Computed values

compound, space group, case, theory, remark, result, expt.
4H-carborundum, P63mc, "biaxial ε_∥ = +0.8%, (11-20) plane", DFT (PBEsol), -, lattice parameter along the a axis 3.100 Å; lattice parameter c 10.18 Å; mass per unit volume 3.162 g/cm³; mean NN distance 1.893 Å; min. Si–1NN distance 1.892 Å; maximum first-shell Si–neighbour separation r_max 1.911 Å, "unstrained SiC (4H, P63mc): a = 3.081, c = 10.085 Å, density 3.21 g/cm³"
corundum-type In2O3, R-3c, "+3.6% biaxial strain in the (0001) plane, other dimensions held", HSE06@PBE, -, calculated lowest direct bandgap 1.939 eV, "unstrained In2O3 (cubic bixbyite, Ia-3): band gap 2.7 eV (single crystal, photoemission)"
Fe3CoNi8, Pmmm, -, EAM (force field), -, cell volume per atom 11.1 Å³ per atom, -
HfZrGeSiO8, I-4, +2.25% uniaxial strain along [100], DFT (PBE), -, hole conductivity effective mass (directional harmonic mean) 1.408 mₑ; E(ε) − E(0) 4.450 meV/atom; uniaxial tensile stress (negative in compression) 6.387 GPa, -
WP (tungsten monophosphide), P63/mmc, "2.5 GPa, relaxed from the NiAs prototype", r2SCAN meta-GGA, -, density of electronic states g(E) within roughly 0.2 eV on either side of the Fermi level 0.368 states/eV per atom; avg. Fermi velocity v_F 6.933 10⁵ m/s, -
InGa2Al2P5, Cm, -, GFN1-xTB (tight binding), -, frequency of the lowest Γ-point optical mode (negative values denote imaginary frequencies) 61.75 cm^-1, -
CeLaSb2Te2, P4mm, uniaxially strained by -1.5% along [100], DFT (PBEsol), doubtful, density of electronic states g(E) within roughly 0.2 eV on either side of the Fermi level 1.036 states/eV per atom; spin polarisation near the Fermi level 71.94 %, -
ZrSeTe, -, nanosheet, HSE06 hybrid DFT, doubtful, electron affinity 5.15 eV, -
Li2GeWS6, R3, -, DFT (PBEsol), -, calculated VBM–CBM gap 0.00 eV, -
Ti2Fe4SnC, P4/mmm, -, DFT (PBEsol), -, cell volume per atom 11.4 Å³ per atom, -
Mg2SnGeO6, R3, -, DFT (PBE), -, conduction-band effective mass 0.31 mₑ, -
LaYAl2O6, P-3m1, -, r2SCAN meta-GGA, -, lattice parameter along the a axis 3.586 Å; lattice parameter c 11.34 Å; mass per unit volume 4.968 g/cm³; mean NN distance 1.943 Å, -